Formula & Symmetry & Theory & Atomic volume [Å^3/atom] & experiment \\
\hline
Al$_2$Te$_2$Se & Cc, #9 & r2SCAN+rVV10 & 29.9 & - \\
MgB2O4 & Pbcn & HSE06 & 9.9 & - \\
Al$_3$Zr$_{10}$Sb$_3$ & Fmm2, #42 & r2SCAN & 21.4 & - \\
AgPt$_{15}$B$_{16}$ & Cm, #8 & LDA & 11.2 & - \\
Ir$_2$NdB$_2$ & Fddd, #70 & r2SCAN & 15.0 & - \\
ZnPd$_{12}$Zr$_3$ & P4/mmm, #123 & r2SCAN & 15.7 & - \\
GaMnNi$_2$ & I4/mmm, #139 & r2SCAN & 12.0 & - \\
Zr2N & P-31m & r2SCAN & 16.0 & - \\
MoFeLaCaO$_6$ & P2$_1$, #4 & r2SCAN+U & 12.2 & - \\
Cd$_4$SrGe$_2$ & Cmmm, #65 & r2SCAN & 23.1 & - \\
FeSi$_2$ & Cmce, #64 & r2SCAN & 12.2 & volume 12.54 Å³/atom (diffraction) \\
CdSnSbAs & Cc & HSE06+D3 & 30.0 & - \\